First-principles data

[RPA@r²SCAN] CaPd3Si2 (space group P6/mmm): formation energy = -0.70 eV per atom
[PBEsol] Hg2Zn4SeTe5 (space group P3m1) (remark: doubtful): lattice parameter c = 21.39 Å
[LDA] C2N2S2Se (space group Pnma): electron band mass = 0.70 m0
[AM05] F6NiRu (space group R-3): magnetization M = 0.50 Bohr magnetons per atom
[rVV10] C18H12N6NiS4 (space group P-1), external pressure of 3 GPa (remark: doubtful: the cell isn't fully relaxed): calculated minimum direct band gap = 0.994 eV
[PBEsol] Al5Co4Mo (space group P4/mmm): mean density of states in a window of roughly ±0.2 eV centred on EF = 0.644 states/eV per atom
[HSE06] AsInSZn (space group R3m): calculated minimum direct band gap = 0.942 eV, harmonic mean of the directional hole effective masses = 0.185 m0
[r2SCAN] Ti3Fe (space group P63/mmc) (remark: doubtful: it includes the strain energy of another functional's geometry): formation energy = 0.17 eV per atom
[HSE06] Al2AsInP2 (space group Imm2): density ρ = 3.694 g/cc, average nearest-neighbor distance = 2.427 Å, a = 4.005 Å, lattice parameter b = 4.021 Å, lattice parameter c = 17.06 Å, average nearest-neighbor distance at the 4-coordinate As site = 2.520 Å
[PBEsol] BaCaClP (space group R3m): single-crystal elastic constant C13 = 21.93 GPa, single-crystal elastic constant C33 = 47.26 GPa, single-crystal elastic constant C44 = 16.14 GPa, ν_VRH = 0.288, aggregate compressional wave velocity VP = 4.004 km s⁻¹, polycrystalline transverse sound velocity = 2.184 km s⁻¹
[PBEsol] D022 Pt3V (space group I4/mmm): magnetization M = 0.12 Bohr magnetons per atom [experiment: saturation moment per atom 0.025 μB (4.2 K, high-field magnetization to 150 kOe)]
[PET-OMat-S (machine-learned potential)] wurtzite CdS (space group P6_3mc): V/N = 26.2 Å³ per atom [experiment: volume 25.12 Å³/atom (diffraction)]
[r2SCAN] D03-ordered AlFe3, +2% (111) biaxial strain (remark: doubtful): μ_orb of the most magnetic element = 0.048 μ_B, strain energy Es = 6.500 meV atom⁻¹, average in-plane stress (tensile positive) = 5.066 GPa
[r2SCAN] BeN4Sc2Si (space group I-42m), fixed BeAl2SiN4 cell: single-crystal elastic constant C44 = -63.20 GPa
[HSE06+D3(BJ)] C6H8N8S8 (space group C2/m), at 3 GPa: calculated energy band gap = 0.00 eV
[HSE06] Al5In2P5Sb2 (space group R3m), fixed In2Al5P5As2 cell: calculated energy band gap = 0.57 eV
[rev-vdW-DF2] LiZnCl3 (space group Cmc21): formation energy = -1.56 eV per atom
[HSE06] CuInSnTeSe3 (space group P1), -1.2% uniaxial strain along [010]: longest Cu bond length in the first coordination shell = 2.614 Å, mean transverse strain ε_trans = 0.507 %
[LDA] 1T-TiTe2 (space group P-3m1): mean density of states in a window of roughly ±0.2 eV centred on EF = 0.479 states/eV per atom, Fermi-surface average of vF = 4.662 10⁵ m/s
[PBEsol] AlNbO6Pb2 (space group Fm-3m): harmonic mean of the directional hole effective masses = 0.421 m0, Voigt–Reuss–Hill shear modulus = 95.65 GPa, E_VRH = 244.9 GPa, single-crystal elastic constant C11 = 292.1 GPa, single-crystal elastic constant C12 = 132.4 GPa
[LDA] AsIn6N4P (space group P3m1), external pressure of 6 GPa: calculated energy band gap = 0.00 eV
[r2SCAN] CrRu2Ni9 (space group P4/mmm): density ρ = 9.411 g/cc, average nearest-neighbor distance = 2.521 Å, a = 3.586 Å, lattice parameter c = 10.73 Å, average nearest-neighbor distance at the 12-coordinate Ru site = 2.535 Å
[DD-RSH-CAM] B2Ba2MnO6 (space group C2/m), antiferromagnetic order between adjacent (110) planes: maximum local spin moment = 4.685 μ_B
[PBEsol] Co5CuNi (space group I4mm): mean density of states in a window of roughly ±0.2 eV centred on EF = 1.034 states/eV per atom, electron spin polarization in an energy window around EF = -69.19 %, maximum local spin moment = 1.672 μ_B